According to r²SCAN, K2CrO3 [Cmcm] has a largest atomic magnetic moment of 1.36 Bohr magnetons, a saturation magnetization of 0.00 T and an energy gain of the FM state over the most stable alternative spin configuration of -110.5 meV per magnetic atom. According to rev-vdW-DF2, MoO2(OH) [Cmc21] has a largest atomic magnetic moment of 0.18 Bohr magnetons, a saturation magnetization of 0.00 T and an energy gain of the FM state over the most stable alternative spin configuration of -12 meV per magnetic atom. At the r2SCAN+rVV10 level, FeRhO3 [R-3] shows a largest atomic magnetic moment of 3.74 Bohr magnetons, a saturation magnetization of 0.00 T and an energy gain of the FM state over the most stable alternative spin configuration of -42 meV per magnetic atom. At the r2SCAN+U level, Li4CoMn3O8 [C2/m] (remark: the magnetic order is undecided) shows a largest atomic magnetic moment of 3.38 Bohr magnetons, a saturation magnetization of 0.64 T and an energy gain of the FM state over the most stable alternative spin configuration of -7 meV per magnetic atom. According to r2SCAN+rVV10, HgCrF6 [R-3] has a largest atomic magnetic moment of 1.61 Bohr magnetons, a saturation magnetization of 0.00 T and an energy gain of the FM state over the most stable alternative spin configuration of -1 meV per magnetic atom. According to r2SCAN+rVV10, FeTeI [Pmn21] has a largest atomic magnetic moment of 3.45 Bohr magnetons, a saturation magnetization of 0.00 T and an energy gain of the FM state over the most stable alternative spin configuration of -342 meV per magnetic atom. According to r²SCAN, YCu7O12 [Im-3] has a largest atomic magnetic moment of 0.76 Bohr magnetons, a saturation magnetization of 0.00 T and an energy gain of the FM state over the most stable alternative spin configuration of -101 meV per magnetic atom. According to r²SCAN, KRu2O5(OH) [Cc] has a largest atomic magnetic moment of 1.22 Bohr magnetons and a saturation magnetization of 0.00 T. At the r2SCAN+U level, Ba2CrTcO6 [R-3m] shows a largest atomic magnetic moment of 2.28 Bohr magnetons, a saturation magnetization of 0.09 T, a spin polarization ratio at the Fermi energy (absolute value) of 100 % and an energy gain of the FM state over the most stable alternative spin configuration of -156 meV per magnetic atom. At the r²SCAN level, Ag2FeO2 [P-3m1] shows a largest atomic magnetic moment of 3.74 Bohr magnetons, a saturation magnetization of 0.00 T, a spin polarization ratio at the Fermi energy (absolute value) of 0.0 % and an energy gain of the FM state over the most stable alternative spin configuration of -46 meV per magnetic atom. According to r2SCAN+U, CrReO4 [Cmmm] has a largest atomic magnetic moment of 2.38 Bohr magnetons, a saturation magnetization of 0.00 T, a spin polarization ratio at the Fermi energy (absolute value) of 0.0 % and an energy gain of the FM state over the most stable alternative spin configuration of -8 meV per magnetic atom. In experiments on CrReO4 (C2/m), the ordered moment is 1.91 μB (for Cr, 2 K, neutron powder diffraction). At the GGA-PBE level, YNi5 [F-43m] shows a largest atomic magnetic moment of 0.58 Bohr magnetons, a saturation magnetization of 0.24 T, a spin polarization ratio at the Fermi energy (absolute value) of 40 % and an energy gain of the FM state over the most stable alternative spin configuration of 3 meV per magnetic atom. According to r2SCAN+U+rVV10, CsMoBr3 [C2/c] has a largest atomic magnetic moment of 2.94 Bohr magnetons, a saturation magnetization of 0.00 T and an energy gain of the FM state over the most stable alternative spin configuration of -76 meV per magnetic atom. At the r²SCAN level, cobalt(IV) oxide [I-42d] shows a largest atomic magnetic moment of 2.60 Bohr magnetons, a saturation magnetization of 0.00 T and an energy gain of the FM state over the most stable alternative spin configuration of -548.6 meV per magnetic atom. According to r²SCAN, Gd2Pt2BiSb [P-4m2] has a largest atomic magnetic moment of 7.05 Bohr magnetons, a saturation magnetization of 0.00 T, a spin polarization ratio at the Fermi energy (absolute value) of 0.0 % and an energy gain of the FM state over the most stable alternative spin configuration of -4 meV per magnetic atom. At the r2SCAN+U level, MnOsO4 [I41md] shows a largest atomic magnetic moment of 3.42 Bohr magnetons, a saturation magnetization of 0.00 T, a spin polarization ratio at the Fermi energy (absolute value) of 0.0 % and an energy gain of the FM state over the most stable alternative spin configuration of -23.9 meV per magnetic atom. According to r2SCAN+U, Cs2Co2O5 [C2/m] has a largest atomic magnetic moment of 2.83 Bohr magnetons, a saturation magnetization of 0.00 T and an energy gain of the FM state over the most stable alternative spin configuration of -158.4 meV per magnetic atom. At the r2SCAN+U level, CaCoTc2O6 [R3] shows a largest atomic magnetic moment of 2.59 Bohr magnetons, a saturation magnetization of 0.31 T and an energy gain of the FM state over the most stable alternative spin configuration of -171 meV per magnetic atom. According to r2SCAN+U, iron dioxide [Pbca] (remark: the magnetic order is undecided) has a largest atomic magnetic moment of 3.38 Bohr magnetons, a saturation magnetization of 0.00 T and a spin polarization ratio at the Fermi energy (absolute value) of 0.0 %. According to r²SCAN, FeRhPtCu [F-43m] has a largest atomic magnetic moment of 3.40 Bohr magnetons, a saturation magnetization of 0.97 T, a spin polarization ratio at the Fermi energy (absolute value) of 22 % and an energy gain of the FM state over the most stable alternative spin configuration of 218.9 meV per magnetic atom. At the r2SCAN+U level, CrPO4 [I41md] shows a largest atomic magnetic moment of 2.34 Bohr magnetons, a saturation magnetization of 0.00 T and an energy gain of the FM state over the most stable alternative spin configuration of -13 meV per magnetic atom. Experiment gives CrPO4 (Cmcm) an ordered moment of 2.55 μB (for Cr, give or take 0.1, at 5 K, by neutron diffraction, on a powder). According to r²SCAN, Fe7Rh9 [Pm-3m] has a largest atomic magnetic moment of 3.46 Bohr magnetons, a saturation magnetization of 1.78 T, a spin polarization ratio at the Fermi energy (absolute value) of 63 % and an energy gain of the FM state over the most stable alternative spin configuration of 32 meV per magnetic atom. At the r²SCAN level, CrVO4-type vanadium(III) orthophosphate [Cmcm] shows a largest atomic magnetic moment of 1.50 Bohr magnetons, a saturation magnetization of 0.00 T and an energy gain of the FM state over the most stable alternative spin configuration of -32 meV per magnetic atom. As measured, it has an ordered moment of 0.8 μB (for V, at 2 K, by neutron diffraction, on a powder). At the r2SCAN+U+rVV10 level, Na2Ni(SeO4)2·2H2O [P-1] shows a largest atomic magnetic moment of 1.72 Bohr magnetons, a saturation magnetization of 0.00 T and an energy gain of the FM state over the most stable alternative spin configuration of -1 meV per magnetic atom. At the r2SCAN+U level, CaFeO2Cl [P21/m] shows a largest atomic magnetic moment of 3.96 Bohr magnetons, a saturation magnetization of 0.00 T and an energy gain of the FM state over the most stable alternative spin configuration of -2 meV per magnetic atom. According to r2SCAN+U, CsLi2FeF6 [I4mm] has a largest atomic magnetic moment of 3.99 Bohr magnetons, a saturation magnetization of 0.00 T and an energy gain of the FM state over the most stable alternative spin configuration of -108 meV per magnetic atom. At the r²SCAN level, Li2CrH7 [Imm2] shows a largest atomic magnetic moment of 0.74 Bohr magnetons, a saturation magnetization of 0.00 T and an energy gain of the FM state over the most stable alternative spin configuration of -18 meV per magnetic atom. According to GGA-PBEsol, K3Fe4S6 [C2/m] has a largest atomic magnetic moment of 2.27 Bohr magnetons, a saturation magnetization of 0.00 T, a spin polarization ratio at the Fermi energy (absolute value) of 0.0 % and an energy gain of the FM state over the most stable alternative spin configuration of -58 meV per magnetic atom. At the r²SCAN level, FePd10Al [P3m1] shows a largest atomic magnetic moment of 3.57 Bohr magnetons, a saturation magnetization of 0.37 T, a spin polarization ratio at the Fermi energy (absolute value) of 44 % and an energy gain of the FM state over the most stable alternative spin configuration of 54 meV per magnetic atom. At the r2SCAN+U level, Cr2OF5 [I-4m2] (remark: the magnetic order is undecided) shows a largest atomic magnetic moment of 2.10 Bohr magnetons, a saturation magnetization of 0.46 T and an energy gain of the FM state over the most stable alternative spin configuration of -4 meV per magnetic atom. According to r2SCAN+U+rVV10, Tl2V2Br5F [P-1] has a largest atomic magnetic moment of 2.52 Bohr magnetons, a saturation magnetization of 0.00 T and an energy gain of the FM state over the most stable alternative spin configuration of -84 meV per magnetic atom. According to r²SCAN, SmCrSe3 [Pnma] (remark: 4f moments left out) has a largest atomic magnetic moment of 2.89 Bohr magnetons, a saturation magnetization of 0.00 T and an energy gain of the FM state over the most stable alternative spin configuration of -14.4 meV per magnetic atom.